How well do first-principles methods describe KC2N3 (P21/c)?

Volume
- lab: 17.37 Å³/atom (diffraction)
- lab: 15.18 Å³/atom (diffraction)
- calculated, r²SCAN: 15.17 Å³/atom